First-principles data

| compound | space group | method | volume per atom [Å³/atom] | expt. |
|---|---|---|---|---|
| Ga₅CuY | P4/mmm, tetragonal | MS2 | 17.6 | - |
| BeAg2PbSe4 | I-4 | HSE06 | 25.3 | - |
| Zn₄HfY | P4/mmm, tetragonal | r2SCAN | 17.7 | - |
| ordered MgS₀.₆Se₀.₄ | Cm, monoclinic | LDA | 23.3 | - |
| NaCl | - | PET-OMAD-S+D3(BJ) (machine-learned potential) | 20.8 | volume 22.19 Å³/atom (diffraction) |
| Zn₃LaGe | I4mm, tetragonal | PBEsol | 18.7 | - |
| Ag₂LaMg | R3̄m, rhombohedral | MS-B86bl | 24.1 | - |
| Al₂BaTe₄ | P4/nbm, tetragonal | HSE06 | 35.7 | volume 34.77 Å³/atom (diffraction) |